DFT results

When Ni3Y (R-3m) is measured, the ordered moment is 0.057 μB (for Ni, neutron diffraction). Ni₃Y (space group Pm-3m) was studied in r2SCAN+rVV10, where its density of electronic states g(E) within roughly 0.2 eV on either side of the Fermi level equals 0.713 states/eV per atom, its average vF equals 2.769 10⁵ m/s and its maximum site-projected spin moment equals 0.214 Bohr magnetons. AuPt₇ (space group Fm-3m) was studied in r2SCAN+SOC, where its density of electronic states g(E) within roughly 0.2 eV on either side of the Fermi level equals 1.288 states/eV per atom. Mo₂W₃Nb (space group Amm2) was studied in rSCAN, where its density of electronic states g(E) within roughly 0.2 eV on either side of the Fermi level equals 0.425 states/eV per atom. Experiment gives Ta (Im-3m) a shear modulus of 68.9 GPa (fiber), a Young's modulus of 186.33 GPa (bcc), a C11 of 262 GPa (bcc) and a C12 of 154.46 GPa (cubic, single crystal, 298 K). α-tantalum was studied in PBE, where its density of electronic states g(E) within roughly 0.2 eV on either side of the Fermi level equals 1.354 states/eV per atom, its average vF equals 5.861 10⁵ m/s, its modulus of rigidity (Hill average) equals 66.60 GPa, its isotropic Young's modulus in the Voigt–Reuss–Hill (VRH) scheme equals 179.4 GPa, its elastic modulus C11 equals 264.1 GPa and its elastic modulus C12 equals 160.8 GPa. Co₃RuSi₄ (space group R3) was studied in LDA, where its density of electronic states g(E) within roughly 0.2 eV on either side of the Fermi level equals 0.731 states/eV per atom and its maximum site-projected spin moment equals 0.000 Bohr magnetons. B1 indium nitride was studied in PBEsol+SOC (remark: doubtful), where its density of electronic states g(E) within roughly 0.2 eV on either side of the Fermi level equals 0.021 states/eV per atom. NbHfS₄ (space group I-4m2) (external pressure of 5 GPa) was studied in LAK, where its density of electronic states g(E) within roughly 0.2 eV on either side of the Fermi level equals 0.345 states/eV per atom. Within PBEsol, Co₄WNb (space group F-43m) is found to have a density of electronic states g(E) within roughly 0.2 eV on either side of the Fermi level of 1.663 states/eV per atom, a spin polarization near the Fermi level of -9.52 % and a maximum site-projected spin moment of 0.255 Bohr magnetons. Within rev-vdW-DF2, Sn2STe3 (space group P3m1) is found to have a density of electronic states g(E) within roughly 0.2 eV on either side of the Fermi level of 0.533 states/eV per atom. Within rSCAN, Al₃P₂As (space group P-3m1) is found to have a density of electronic states g(E) within roughly 0.2 eV on either side of the Fermi level of 0.254 states/eV per atom. Within PBEsol, W6PtCo (space group Pm-3) (on the lattice of W6PtAl) is found to have a density of electronic states g(E) within roughly 0.2 eV on either side of the Fermi level of 1.059 states/eV per atom and a spin polarization near the Fermi level of -16.28 %. Measurements on YS (Fm-3m) find a shear modulus of 48.88 GPa (NaCl type, polycrystal), a Young's modulus of 125.5 GPa (single crystal, isotropic average of ultrasonic single-crystal elastic constants), a C11 of 250 GPa and a C12 of 20 GPa. rock-salt YS (space group Fm-3m) was studied in PBEsol, where its density of electronic states g(E) within roughly 0.2 eV on either side of the Fermi level equals 0.437 states/eV per atom, its average vF equals 9.022 10⁵ m/s, its modulus of rigidity (Hill average) equals 49.67 GPa, its isotropic Young's modulus in the Voigt–Reuss–Hill (VRH) scheme equals 128.6 GPa, its elastic modulus C11 equals 263.3 GPa and its elastic modulus C12 equals 24.51 GPa. Al₅AgMoW (space group P4/mmm) was studied in LAK, where its density of electronic states g(E) within roughly 0.2 eV on either side of the Fermi level equals 0.114 states/eV per atom. Within PBEsol, YHf2Zr (space group Pmm2) (+2.4% uniaxial strain along [001]) is found to have a density of electronic states g(E) within roughly 0.2 eV on either side of the Fermi level of 0.857 states/eV per atom, an average vF of 2.795 10⁵ m/s, a strain-induced change in total energy of 5.060 meV/atom and a uniaxial stress (tension positive) of 2.723 GPa. TiTaCu6 (space group Pmm2) (+1.2% shear strain between [100] and [001]) was studied in r2SCAN, where its density of electronic states g(E) within roughly 0.2 eV on either side of the Fermi level equals 0.450 states/eV per atom, its strain-induced change in total energy equals 0.272 meV/atom and its shear stress equals 0.540 GPa. Within PBE, Fe2GeSi (space group P21) (at 1.5 GPa) is found to have a density of electronic states g(E) within roughly 0.2 eV on either side of the Fermi level of 0.856 states/eV per atom, a spin polarization near the Fermi level of -61.30 % and a maximum site-projected spin moment of 1.087 Bohr magnetons.